First-principles data

LDA predicts that beta-Mg2Si has a volume of 20.4 Å³/atom. As measured, Mg2Si (Fm-3m) has a volume of 21.34 Å³/atom (diffraction).
PBEsol predicts that AlRu3 in Pm-3n, #223 has a volume of 13.7 Å³/atom.
r2SCAN predicts that rock-salt ZrC in Fm-3m (-1.5% uniaxial strain along [110]) has a volume of 13.0 Å³/atom. In experiments on unstrained ZrC (Fm-3m), the volume is 12.98 Å³/atom (298 K, diffraction).
PBE predicts that AgInTe2 in I-42d, #122 has a volume of 34.9 Å³/atom. In experiments on it, the volume is 33.02 Å³/atom (diffraction).
PBEsol predicts that CdS2Zn in R3m, #160 has a volume of 21.9 Å³/atom.
PET-OMat-S (machine-learned potential) gives PdAl in P213 a volume of 14.7 Å³/atom.
PBE gives Na2O in Fm-3m a volume of 14.6 Å³/atom. Measurements on it find a volume of 14.25 Å³/atom (diffraction).
PET-MAD-S 1.6 (machine-learned potential) gives NbMo3 in Cmmm a volume of 16.3 Å³/atom.
PBEsol gives AlIn2P3 in I-4m2, #119 a volume of 23.6 Å³/atom.
LDA predicts that scheelite SrWO4 in I41/a has a volume of 13.8 Å³/atom.
RPBE predicts that zinc-blende AlP in F-43m (+1% biaxial strain in the (001) plane) has a volume of 21.6 Å³/atom.
r2SCAN predicts that Al2TaTi in P4/mmm, #123 ((1+1) SL) has a volume of 16.3 Å³/atom.
PET-OMat-S (machine-learned potential) predicts that bcc V has a volume of 13.4 Å³/atom. When V (Im-3m) is measured, the volume is 13.85 Å³/atom (diffraction).
PBEsol gives B2 TiRu in Pm-3m a volume of 14.1 Å³/atom. In experiments on TiRu (Pm-3m), the volume is 14.47 Å³/atom (diffraction).
PBE predicts that sphalerite-type CdTe (+1.2% (001) biaxial strain) has a volume of 36.6 Å³/atom. Experiment gives unstrained CdTe (F-43m) a volume of 34.01 Å³/atom (diffraction).
PBEsol predicts that LiO2Tl in I4_1/amd, #141 has a volume of 11.9 Å³/atom.
PBEsol predicts that rock-salt ScP in Fm-3m (at 16 GPa) has a volume of 16.0 Å³/atom. When ScP (Fm-3m) at ambient pressure is measured, the volume is 18.74 Å³/atom (diffraction).
PET-MAD-S 1.6 (machine-learned potential) gives N3Rb in P4/mmm, #123 (+3% (100) biaxial strain) a volume of 20.5 Å³/atom.
PET-OMAD-S (machine-learned potential) gives AlB2-type TaB2 in P6/mmm a volume of 9.0 Å³/atom. Experimentally, TaB2 (P6/mmm) has a volume of 8.98 Å³/atom (diffraction).
PBEsol predicts that GeSiV in I4mm, #107 has a volume of 13.4 Å³/atom.
LDA gives NbWMoNi in F-43m a volume of 14.6 Å³/atom.
PET-OMAD-S (machine-learned potential) gives Hg2STe in P3m1, #156 a volume of 29.9 Å³/atom.
PET-MAD-S 1.6 (machine-learned potential) predicts that spinel Ga2MgO4 in Fd-3m, #227 has a volume of 10.4 Å³/atom.
PET-MAD-S 1.6 (machine-learned potential) gives alpha-B in R-3m (at 5 GPa) a volume of 6.9 Å³/atom. In the lab, B (R-3m) at ambient pressure shows a volume of 7.32 Å³/atom (diffraction).